Simulation summary

crystal & space group & case & functional & volume [Å³/atom] & measured \\
\hline
Be2Cd3S4Te & R3m, rhombohedral & - & r2SCAN & 22.7 & - \\
HfSn2Se6 & R-3, rhombohedral & - & r²SCAN+D3(BJ) & 26.3 & - \\
InHOSe & P21/m & - & SevenNet-0 (machine-learned potential) & 17.7 & - \\
Ca4Hf3O10 & I4/mmm & - & mBEEF & 13.7 & - \\
C28H24N2O4Te4 & P-1, triclinic & - & r²SCAN+D3(BJ) & 11.4 & - \\
TaNbC2 & P-6m2 & at 10 GPa & LDA & 10.5 & - \\
BaBiO3 & P-1, triclinic & - & PBEsol & 16.4 & BaBiO3 (C2/m): volume = 16.42 Å³/atom (diffraction) \\
Sc2ZrNiCu2Ga3 & Amm2, orthorhombic & - & r2SCAN & 15.9 & - \\
MgMnF6 & R-3, rhombohedral & under 10 GPa & CHGNet 0.3.0 (machine-learned potential) & 10.2 & - \\
Cs3KRb2O6 & Imm2 & - & SevenNet-l3i5 (machine-learned potential) & 25.2 & - \\
LiGaO2 & R-3m, rhombohedral & - & MACE-MPA-0 (machine-learned potential) & 11.3 & LiGaO2 (Pna21): volume = 10.75 Å³/atom (diffraction) \\
Ni2In3 & P-3m1, trigonal & - & MACE-MPA-0 (machine-learned potential) & 18.3 & volume = 17.65 Å³/atom (diffraction) \\